Q: What does DFT (r2SCAN) give for ordered Ga0.4Sc0.6N (C2/m)?
A: The lowest zone-centre optic mode frequency (negative when imaginary) is 41.16 cm-1.

Q: What does DFT-PBEsol give for Rh2Cu3 (C2/m)?
A: The average DOS within approximately ±0.4 eV of the Fermi level is 0.818 states/eV per atom.

Task: estimate the DFT-PBEsol result for TiTaInC (P63mc).
Answer: intrinsic resistivity at 300 K 22.0 uOhm cm

Q: What does PET-OMAD-S (machine-learned potential) give for CdZn4O5 (R3m)?
A: The K0 is 132 GPa.

Q: What does DFT (r2SCAN) give for Ag3CaGa (I4mm) (on the lattice of BaAg3Ga)?
A: The average DOS within approximately ±0.2 eV of the Fermi level is 0.434 states/eV per atom.

Q: What does PET-OMat-S (machine-learned potential) give for CdHgSSe3Zn2 (Cm) (+1.5% biaxial strain in the (001) plane) (remark: without LO-TO splitting)?
A: The highest optical phonon frequency at Γ is 248 cm-1.

Task: estimate the SCAN0 result for H4MgNa2 (I4/mmm) (remark: doubtful: the cell isn't fully relaxed).
Answer: mean atomic volume 12.0 Å³ per atom

Task: estimate the evGW@r²SCAN result for AlHfLiPt (F-43m).
Answer: calculated band gap 1.94 eV

Task: estimate the PET-OMat-S (machine-learned potential) result for AlGa2In2N5 (I-4m2).
Answer: lowest zone-centre optic mode frequency (negative when imaginary) 89.79 cm-1, direction-averaged lattice contribution to the thermal conductivity at 300 K 71.74 W/mK, lattice thermal conductivity perpendicular to the c axis at 300 K 86.80 W/mK and lattice thermal conductivity (κxx + κyy + κzz)/3 at 300 K with one isotope per element 75.56 W/mK

Q: What does DFT-PBEsol give for MgMnO3 ilmenite (remark: not the ground state)?
A: The mean atomic volume is 9.6 Å³ per atom.

Task: estimate the hybrid DFT (HSE06) result for Ca2Sn3PbTe6 (C2).
Answer: ΔHf -0.81 eV/atom

Task: estimate the optB86b-vdW result for ZrRh2Cu (Fm-3m) (on the lattice of NbRh2Cu).
Answer: average DOS within approximately ±0.2 eV of the Fermi level 0.864 states/eV per atom and Fermi velocity averaged over the Fermi surface 2.694 10⁵ m/s

Q: What does DFT-PBEsol give for magnesium zirconate (MgZrO3) (R3c)?
A: The mean atomic volume is 11.4 Å³ per atom.

Task: estimate the optB88-vdW result for CaNiGeSi2 (I4mm).
Answer: calculated band gap 0.00 eV

Task: estimate the WC result for AlFeMoV (P4mm).
Answer: total magnetic moment per atom 0.59 μB/atom

Q: What does DFT (r2SCAN) give for defect chalcopyrite manganese thiogallate (-3% biaxial strain in the (001) plane) (remark: without LO-TO splitting)?
A: The highest optical phonon frequency at Γ is 369 cm-1.

Task: estimate the hybrid DFT (HSE06) result for Ba2Bi2Cd (Cmc21).
Answer: effective mass of electrons 0.07 m_0

Q: What does PBEsol+DMFT give for CoRu2Ta (P4/mmm)?
A: The calculated band gap is 0.00 eV.

Task: estimate the DSH+SOC result for CaCd2Se4Zn (R3m) (at 1 GPa).
Answer: calculated minimum direct band gap 2.243 eV

Measurements on unstrained NiTiO3 (R-3) find a highest zone-centre phonon of 705 cm⁻¹ (powder, Raman spectroscopy).
Task: estimate the hybrid DFT (HSE06) result for ilmenite nickel titanate (+1.5% uniaxial strain along [1-100]) (remark: not the ground state; without LO-TO splitting).
Answer: highest optical phonon frequency at Γ 718 cm-1

Task: estimate the PET-OMAD-S (machine-learned potential) result for Al4As4Ga2NP (Cm).
Answer: transverse elastic wave velocity in the polycrystal 3.147 km s⁻¹ and Debye temperature from elastic wave velocities 385.0 K

Q: What does DFT (r2SCAN) give for AgAl6MgZn4 (C2/m)?
A: The ρ is 4.785 g/cc, the average nearest-neighbor distance ⟨dNN⟩ is 2.788 Å, the a-axis length is 7.993 Å, the unit cell dimension b is 8.018 Å, the c is 6.350 Å and the conventional unit cell angle β is 108.6 deg.

Q: What does DFT (r2SCAN) give for TiVC2 (R3m)?
A: The ΔHf is -0.61 eV/atom.

Task: estimate the DFT-PBEsol result for AgHf2Zr (P4/mmm).
Answer: Debye temperature from elastic wave velocities 259.2 K

Q: What does WC give for AgAu2Zn (P4/mmm)?
A: The average DOS within approximately ±0.2 eV of the Fermi level is 0.280 states/eV per atom and the Fermi velocity averaged over the Fermi surface is 10.71 10⁵ m/s.

Task: estimate the r²SCAN+D3(BJ) result for Al4S4SeTe (Cm).
Answer: hole conductivity effective mass (directional harmonic mean) 0.398 m_0, highest Γ-point phonon frequency of the simulation cell 492.4 cm-1 and mixing energy relative to Al2S2Se and Al2S2Te in the C2/m structure 4.677 meV atom⁻¹

Q: What does TPSS give for GeCSi6 (Pm)?
A: The mean atomic volume is 17.8 Å³ per atom.

Task: estimate the r²SCAN+D4 result for pyroxene-type BiGaO3 (+2.4% uniaxial strain along [001], other dimensions held) (remark: without LO-TO splitting).
Answer: highest optical phonon frequency at Γ 737 cm-1

Task: estimate the optPBE-vdW result for KCdSbCl6 (P312) (-1% biaxial strain in the (0001) plane) (remark: without LO-TO splitting).
Answer: highest optical phonon frequency at Γ 242 cm-1

Task: estimate the rVV10 result for F4In3Tl (I4mm).
Answer: mean atomic volume 20.5 Å³ per atom

Q: What does DFT (LDA) give for Al2Nb (P6/mmm)?
A: The average DOS within approximately ±0.4 eV of the Fermi level is 0.619 states/eV per atom.

Task: estimate the DFT-PBEsol result for As4CaMg5 (P-3m1) (-4.5% biaxial strain in the (10-10) plane, other dimensions held) (remark: without LO-TO splitting).
Answer: highest optical phonon frequency at Γ 314 cm-1